crystal & space group & case & functional & volume [Å³ per atom] & measured \\
\hline
Ta₈Ru₃Cu & P4/mmm, #123 & - & r²SCAN+SOC & 16 & - \\
Li₄Ba₂SrCaP₄ & C2/m, #12 & uniaxial strain ε = -1.5% along [100] & r²SCAN & 23 & - \\
inverse Heusler Mn2CoGe & F-43m & -2.25% biaxial strain in the (001) plane & LDA & 11 & - \\
TaRuCoAl & Pmmm, #47 & - & LDA & 13 & - \\
CO₂-III & - & (010)-plane biaxial strain: +0.75% & r²SCAN+D4 & 14 & unstrained CO2 (Pa-3): volume = 14.82 Å³/atom (150 K, diffraction) \\
NpBr3 & P63/m & +1.6% biaxial strain in the (0001) plane & PBEsol & 29 & unstrained NpBr3 (P63/m): volume = 29.73 Å³/atom (diffraction) \\
PdNiSn₂ & P4mm, #99 & (001)-plane biaxial strain: +1.5% & r²SCAN & 18 & - \\
HfRh5 & Cmmm & at 4 GPa & r²SCAN & 14 & - \\
fcc Ar & Fm-3m & - & r²SCAN+D4 & 38 & - \\
Hg₂Cd₄S₃Se₃ & P3m1, #156 & (0001)-plane biaxial strain: +1.6% & r²SCAN & 28 & - \\
Fe₅Al₃ & Im3̄m, #229 & (001)-plane biaxial strain: +1% & MEAM (force field) & 13 & - \\
NbRu3O8 & C2/m & at 5 GPa & MS-PBEl & 11 & - \\